Computed values

Crystal & Space group & System & measured & Theory & Theoretical band-gap energy [eV] \\
\hline
orthorhombic SnSi7 & Amm2 & +0.75% uniaxial deformation along [001] & - & DFT (r2SCAN) & 0.35 \\
wurtzite gallium(III) phosphide & - & - & GaP (P63mc): band gap = 2.19 eV (nanostructure, film, 10 K, photoluminescence excitation) & DFT (LDA) & 1.27 \\
hexagonal NbAuAl & P-6m2 & - & - & rev-vdW-DF2 & 0.00 \\
tetragonal Cs2MgI4 & I4/mmm & - & - & evGW0@r2SCAN & 5.03 \\